First-principles data

compound  symmetry  system  functional  remark  result  measured
Ta<sub>3</sub>W<sub>4</sub>Cr  P4/mmm  -  r2SCAN  -  formation energy 0.0 eV per atom  -
hexagonal Ta2WMoP4  P-6m2  -  r2SCAN  -  density of states within about 0.4 eV of the Fermi level 0.409 states/eV per atom  -
CsRbHOCl  Cm  -  r2SCAN+D4  -  electron effective mass 0.43 electron masses  -
B-Ta2O5  C2/c  (001) surface, 10.7 Å film  HSE06  -  calculated smallest direct gap 4.051 eV  bulk Ta2O5 (Amm2): band gap 4.0 eV (powder, diffuse reflectance)
tetragonal BeAg2SnTe4  I-42m  -  PET-MAD-S 1.6 (machine-learned potential)  -  formation energy -0.2 eV per atom  -
Pt<sub>5</sub>ZnAl<sub>2</sub>  Cmmm  neutral Zn vacancy, 32-atom host supercell  r2SCAN  -  mean outward shift of the defect site's first shell of neighbours -0.053 Å; largest shift of a host atom 0.079 Å  -
Zn3As2O6  P21/c  -  HSE06  doubtful: it includes the strain energy of another functional's geometry  formation energy -1.4 eV per atom  -
α-nickel(II) sulfide(10-10)  -  8.8 Å thick film  r2SCAN  -  calculated band gap 0.0 eV  bulk NiS (hexagonal NiAs-type, low-temperature phase, P63/mmc): band gap 0.15 eV (single crystal, optical reflectivity)
Pu<sub>2</sub>Ni<sub>2</sub>Sn(100)  P4/mbm  10.5 Å thick film  HSE06  not the ground state  density of states within about 0.2 eV of the Fermi level 0.394 states/eV per atom; spin polarisation near the Fermi level 26.25 %; largest spin moment on one atom 4.871 μB  -
Re<sub>2</sub>Al  I4/mmm  -  PBEsol  doubtful: it relaxed to a cell whose proportions differ from the given one's by over 8%  density of states within about 0.4 eV of the Fermi level 0.434 states/eV per atom  -
Rh2Zn  I4/mmm  (001) surface, 10.9 Å film  r2SCAN  -  density of states within about 0.2 eV of the Fermi level 1.651 states/eV per atom  -
Y<sub>6</sub>C<sub>2</sub>NTe<sub>3</sub>(010)  C2/m  11.3 Å thick film  r2SCAN  -  surface energy 1.2 J/m²  -
La<sub>3</sub>Rh<sub>2</sub>NiSn<sub>3</sub>(10-10)  P-62m  6.5 Å thick film  PET-OMat-S (machine-learned potential)  -  surface energy 0.9 J/m²  -
Hf<sub>3</sub>Cr<sub>2</sub>FeAu<sub>3</sub>Si<sub>6</sub>  F222  -  PBEsol  -  calculated band gap 0.0 eV  -
Ag<sub>8</sub>Ge(100)  I4/mmm  17.2 Å thick film  PET-OMat-S (machine-learned potential)  -  surface energy 0.8 J/m²  -
RhCoZnGa  F-43m  Pb dopant on a Ga site, substituted fraction x = 1/8  HSE06  -  substitution energy 2.0 eV  -